Computed values

* orthorhombic disilicon dinitride oxide (Si2N2O) (space group Cmc2_1), +1% (100) biaxial strain: GGA-PBEsol volume 12 Å³ per atom; vs experiment: unstrained Si2N2O (Cmc21): volume 11.82 Å³/atom (diffraction)
* ScBi2AlO6 (space group P-6m2): GW (G₀W₀@PBE) calculated smallest direct gap 2.380 eV
* eta2-AlCu, uniaxial strain ∥ [001]: +4.5%: LDA calculated band gap 0.0 eV; vs experiment: unstrained AlCu (C2/m): band gap 0 eV (metallic, no gap)
* monoclinic NbWGe2Si2 (space group Cm), -2% (001) biaxial strain: GGA-PBEsol volume 14 Å³ per atom
* tetragonal Cs3NbO8 (space group I-42m): r²SCAN static dielectric constant 8
* ZrS2, sheet, -1.5% biaxial strain in its plane: GGA-PBEsol ionization energy 6.2 eV
* hexagonal molybdenum monocarbide (MoC) (space group P6_3/mmc): LDA volume 10 Å³ per atom
* WC-type VN (space group P-6m2), +1% uniaxial strain along [1-100]: GGA-PBEsol lattice constant a 2.731 Å, lattice constant c 2.620 Å, density 6.413 g/cm³, mean distance to the nearest neighbour 2.043 Å, shortest distance from V to its first shell of neighbours 2.043 Å, longest distance from V to its first shell of neighbours 2.052 Å; vs experiment: unstrained VN (NaCl type, Fm-3m): density 6.102 g/cm³ (X-ray density)
* cubic Fe2CoNi (space group Fm-3m), under an applied pressure of 6 GPa: vdW-DF-cx magnetic moment 1.9 μB per atom
* MnCoNi2 (space group Pmmm): AM05 magnetic moment 0.0 μB per atom
* trigonal ordered Mg0.5Zn0.5O (space group P3m1): LDA (remark: doubtful: it includes the strain energy of another functional's geometry) energy relative to the Cm order with 56% unlike pairs 0.451 meV/atom
* trigonal HfSi2CGe2 (space group P3m1): r²SCAN density of states within about 0.2 eV of the Fermi level 0.367 states/eV per atom
* Ga3SbAs2 (space group P3m1): LDA volume 24 Å³ per atom
* PbZn5S6 (space group P3m1): MACE-MPA-0+D3(BJ) (machine-learned potential) formation energy -0.8 eV per atom
* rhombohedral In2PCl (space group R-3m): PET-OMat-S (machine-learned potential) volume 26 Å³ per atom
* ordered Mg0.5Cd0.5Cl2, two-dimensional structure, in-plane uniaxial ε = +1%, ⊥ shortest lattice translation: PET-OMAD-S+D3(BJ) (machine-learned potential) lowest optical phonon at the zone centre (negative if imaginary) 67.79 cm⁻¹
* orthorhombic GeTi3O8 (space group Cmmm): GGA-PBE hole mass (harmonic mean over directions) 2.137 m_e
* rhombohedral LaYAl2O6 (space group R32): LAK electron effective mass 1.23 electron masses
* hexagonal vanadium monoselenide (VSe) (space group P6_3/mmc): GGA-PBE (remark: not the ground state) density 6.060 g/cm³, mean distance to the nearest neighbour 2.613 Å, lattice constant a 3.761 Å, lattice constant c 5.812 Å, mean distance from the Se site to its 6 nearest neighbours 2.613 Å; vs experiment: a = 3.59 Å (NiAs type)
* tetragonal RbCuGaN2 (space group P-4m2): PET-OMat-S (machine-learned potential) formation energy 0.2 eV per atom
* ReWMo2S8 (space group P-6m2): r²SCAN (remark: doubtful: it includes the strain energy of another functional's geometry) formation energy -0.8 eV per atom
* rhombohedral ordered NaCl0.8Br0.2 (space group R-3m): AM05 calculated smallest direct gap 4.317 eV
* tetragonal Sr2TiMnO6 (space group P4/mmm): GGA-PBE (remark: doubtful: it includes the strain energy of another functional's geometry) formation energy -2.7 eV per atom
* Pb2TiSnO6 (space group Fm-3m): LAK hole mass (harmonic mean over directions) 0.590 m_e
* tetragonal SnPbTi2O6 (space group P4mm): GGA-PBE hole mass (harmonic mean over directions) 0.582 m_e, shear modulus (Hill average) 35.91 GPa, Young's modulus (Hill average) 90.27 GPa, elastic constant C11 209.0 GPa, elastic constant C12 33.98 GPa
* TiGeO4 (space group Cmmm): GGA-PBE (remark: doubtful) static dielectric constant 149
* monoclinic InTaS2Se2 (space group Pm), +1% (100) biaxial strain: GW (G₀W₀@PBE) calculated band gap 0.6 eV
* Al2PAs (space group P-4m2), +4.5% shear strain between [001] and [110]: r²SCAN energy relative to the unstrained cell 8.582 meV/atom, shear stress 2.826 GPa
* trigonal tin dioxide (SnO2) (space group P3_221), under an applied pressure of 4 GPa: rigid-ion Morse (force field) volume 14 Å³ per atom; vs experiment: SnO2 (P42/mnm) at ambient pressure: volume 11.92 Å³/atom (diffraction)
* tetragonal Sr2CaHf3O9 (space group P4/mmm), under an applied pressure of 4.5 GPa: r²SCAN electron effective mass 0.48 electron masses
* tetragonal AlBN2 (space group P-4m2), -3.6% (001) biaxial strain: PET-OMat-S+D3(BJ) (machine-learned potential) volume 8 Å³ per atom
* rhombohedral B5AlN6 (space group R3): r²SCAN hole mass (harmonic mean over directions) 0.742 m_e